| Formula | Symmetry | Case | Theory | Remark | Result | experimental value |
|---|---|---|---|---|---|---|
| BaSrZrTiO6 | Pmm2 | - | DFT-LDA | - | electron effective mass m* 0.59 m₀ | - |
| NbWMo | Fmm2, orthorhombic | - | DFT (PBEsol) | - | density of states N(E) averaged over approximately EF ± 0.2 eV 0.485 states/eV per atom; average electron speed at the Fermi level 8.062 10⁵ m/s | - |
| ZrNF | F4̄3m, cubic | - | r2SCAN meta-GGA | - | mean atomic volume 11.6 Å^3/atom | - |
| RhCo₃Si₄ | R3, rhombohedral | - | DFT (PBEsol) | - | theoretical electronic band gap 0.00 eV | - |
| TiPtSi | Pnma, orthorhombic | ε_biax = +2% in the (010) plane, all other strains zero | DFT (PBEsol) | - | total energy per atom referenced to zero strain 16.27 meV atom⁻¹; avg. in-plane stress (+ = tension) 8.537 GPa | - |
| ordered CdSe₀.₂₅Te₀.₇₅ | Pmm2, orthorhombic | - | HSE06@PBE | - | theoretical direct gap Eg,dir 1.274 eV | - |
| nickeline (NiAs) | P6₃/mmc, hexagonal | - | DFT (PBEsol) | without LO-TO splitting | highest phonon wavenumber at q = 0 (without LO–TO splitting) 297 cm-1 | - |
| NbW₂MoSe₈ | Pmm2, orthorhombic | -1.5% uniaxial strain parallel to [001] | DFT-LDA | doubtful | density of states N(E) averaged over approximately EF ± 0.4 eV 0.266 states/eV per atom | - |
| Cr₂SbTe | P6̄m2, hexagonal | - | DFT-LDA | - | net spin moment 1.41 μB/atom | - |
| MgCd₂Zn₃O₆ | P3m1, trigonal | - | MACE-MPA-0 (machine-learned potential) | - | incompressibility 108 GPa | - |
| Li₄AuCuSb₂ | R3m, rhombohedral | biaxial ε∥ = +3%, (0001) plane | DFT (PBEsol) | - | cell parameter a 4.648 Å; c lattice constant 21.91 Å; D_calc 6.463 g/cm³; mean NN distance 2.712 Å; min. Li–1NN distance 2.684 Å; distance from lithium to the furthest atom in its first coordination sphere 3.304 Å | - |
| ordered HfW₀.₅Mo₁.₅N₃ | P3m1, trigonal | +1.6% uniaxial strain parallel to [0001] | PET-OMAD-S (machine-learned potential) | - | mean atomic volume 10.5 Å^3/atom | - |
| B2 CuPd | Pm-3m | - | DFT (PBEsol) | - | average electron speed at the Fermi level 3.686 10⁵ m/s | - |
| zincblende BeS | - | under uniaxial strain of -3% in the [001] direction, other dimensions fixed | GW (G₀W₀@LDA) | - | theoretical electronic band gap 4.27 eV | unstrained BeS (F-43m): band gap = 5.5 eV |
| ordered Sc₀.₂₅Al₀.₇₅N | Cm, monoclinic | - | SCAN | - | theoretical direct gap Eg,dir 4.429 eV | - |
| antiperovskite Fe₃GaC | - | FM ordering | r2SCAN meta-GGA | doubtful | mean atomic volume 11.0 Å^3/atom | - |
| ordered Mg₀.₂₅Zn₀.₇₅S | Cm, monoclinic | - | PBE+D3(BJ) | doubtful: it includes the strain energy of another functional's geometry | enthalpy of formation -1.03 eV per atom | - |
| Ba₃TaTi₂O₉ | P4/mmm, tetragonal | -3% uniaxial strain parallel to [110] | DFT (PBE) | - | cell parameter a 4.021 Å; c lattice constant 12.41 Å; D_calc 6.895 g/cm³; mean NN distance 2.161 Å; min. Ti–1NN distance 1.983 Å; distance from titanium to the furthest atom in its first coordination sphere 2.211 Å | - |
| rocksalt SnTe | Fm3̄m, cubic | - | DFT (PBEsol) | - | incompressibility 47 GPa | bulk modulus = 37.8 GPa (isotropic average of measured elastic constants) |
| Co₂Ni₃Si₁₀ | C2/m, monoclinic | - | PET-OMat-S (machine-learned potential) | - | incompressibility 149 GPa | - |
| Fe4SnGe7 | Amm2 | +2% biaxial strain in the (100) plane | DFT (PBEsol) | - | net spin moment 0.41 μB/atom | - |
| TiNbN₂ | P4/mmm, tetragonal | under uniaxial strain of +1% in the [110] direction, other dimensions fixed | DFT (PBE) | - | density of states N(E) averaged over approximately EF ± 0.2 eV 0.460 states/eV per atom; average electron speed at the Fermi level 7.951 10⁵ m/s; total energy per atom referenced to zero strain 1.750 meV atom⁻¹; tension-positive uniaxial stress 6.101 GPa | - |
| AlGaNAs | Cm | Cm order with 56% unlike pairs | r2SCAN+rVV10 | - | theoretical electronic band gap 0.00 eV | - |
| ZnTe | - | ε_biax = +2.4% in the (001) plane, all other strains zero | revPBE+D3(BJ) | - | theoretical electronic band gap 1.23 eV | unstrained ZnTe (cubic, F-43m): band gap = 2.26 eV (300 K) |
| ZnAl₂O₄ spinel | Fd3̄m, cubic | - | r2SCAN meta-GGA | - | cell parameter a 8.081 Å; D_calc 4.616 g/cm³; mean NN distance 1.917 Å | a = 8.082 Å (powder X-ray diffraction), density = 4.58 g/cm³ (spinel) |
| cubic PbVO₃ | Pm3̄m, cubic | - | DFT (PBE) | - | enthalpy of formation -1.85 eV per atom | - |
| Li₂NiCo₃O₈ | R3m, rhombohedral | at a pressure of 6 GPa | DFT (PBE) | - | density of states N(E) averaged over approximately EF ± 0.4 eV 0.560 states/eV per atom; spin polarization near EF 19.36 %; maximum spin magnetic moment on a single atom 1.500 μ_B | - |
| KLi₂BN₂ | I4/mmm, tetragonal | - | HSE06@PBE | - | theoretical electronic band gap 4.83 eV | - |
| pyrochlore La₂Zr₂O₇ | - | - | DFT (PBE) | - | mean atomic volume 14.6 Å^3/atom | volume = 14.35 Å³/atom (diffraction) |
| PtInTl | F4̄3m, cubic | - | PET-OMAD-S (machine-learned potential) | - | mean atomic volume 22.5 Å^3/atom | - |
| HfZr2SnO8 | P-4m2 | - | HSE03 | - | theoretical direct gap Eg,dir 3.544 eV | - |
| Cu₂PbO₂ | C2/c, monoclinic | - | r2SCAN meta-GGA | - | electron effective mass m* 0.41 m₀ | - |